DFT results

Task: estimate the SevenNet-0 (machine-learned potential) result for PbSi3C6 (R3m) (remark: doubtful: it includes the strain energy of another functional's geometry).
Answer: energy of formation 1.00 eV per atom

Q: What does mBJ give for Si2GeO6 (C222)?
A: The calculated smallest direct gap is 7.118 eV.

Task: estimate the PBEsol result for PtNi7 (Fm-3m).
Answer: volume 11.1 Å³ per atom

Task: estimate the PBE result for NiRuCo2 (P-6m2) (remark: not the ground state).
Answer: density of states within about 0.2 eV of the Fermi level 1.385 states/eV per atom, mean Fermi velocity 2.547 10⁵ m/s, spin polarisation near the Fermi level -46.11 %, largest spin moment on one atom 1.429 μB, Drude plasma energy (mean over directions) 5.563 eV and Drude plasma energy (in the basal plane) 6.046 eV

Q: What does PBEsol give for ZnS (P63mc) (-0.75% uniaxial strain along [0001])?
A: The mean electron mass is 0.17 electron masses.
In the lab, unstrained ZnS (phase not stated) shows an electron mass of 0.28 m_e (300 K).

Task: estimate the PBE result for FeLiAs2O7 (C2) (lattice parameters set to LiAlAs2O7 values).
Answer: net moment 0.45 μB per atom

Task: estimate the MACE-MPA-0 (machine-learned potential) result for Ni3Co5Fe8 (P2/m) (remark: doubtful: it relaxed to a cell whose proportions differ from the given one's by over 8%).
Answer: volume 11.7 Å³ per atom

Q: What does PBEsol give for Mo3CrN4 (P-6m2) (P3m1 order with 6% unlike pairs)?
A: The density of states within about 0.4 eV of the Fermi level is 0.565 states/eV per atom and the energy relative to the P-3m1 order is 1.253 meV/atom.

Task: estimate the SevenNet-0 (machine-learned potential) result for Ti6BSi2 (P-62m).
Answer: energy of formation -0.72 eV per atom

Q: What does PBEsol give for RuTiO3 (R3c)?
A: The volume is 10.0 Å³ per atom.

Task: estimate the PET-OMAD-S (machine-learned potential) result for AlB5N4P2 (Cm).
Answer: volume 11.1 Å³ per atom

Task: estimate the PBEsol result for antiperovskite InLa3N ((001) in-plane biaxial strain of -2%).
Answer: volume 25.2 Å³ per atom
Experiment gives unstrained InLa3N (Pm-3m) a volume of 26.96 Å³/atom (diffraction).